Computed values

LiNaGeF6 [P312]; PET-MAD-S 1.6 (machine-learned potential) (remark: without LO-TO splitting); highest-frequency Γ mode without LO–TO splitting 602 cm⁻¹
ilmenite-type LN [R-3]; DFT-HSE06; computed Eg (direct) 5.616 eV [measured: LiNbO3 (R3c): smallest direct gap 4.3 eV (single crystal, 298 K, direct transition)]
corundum-type gallia; DFT-PBEsol; arithmetic mean of the Voigt and Reuss shear moduli 94.91 GPa; Hill-averaged Young's modulus 248.8 GPa; elastic modulus C11 383.1 GPa; elastic modulus C12 175.8 GPa; elastic modulus C13 130.2 GPa; elastic modulus C33 341.3 GPa [measured: Ga2O3 (R-3c): Young's modulus 283.4 GPa (film, (0001) face, nanoindentation); Ga2O3 (β, C2/m): shear modulus 88 GPa (Voigt average from measured single-crystal stiffnesses)]
WOI4 [I4/m]; rVV10; mean atomic volume 31 A^3/atom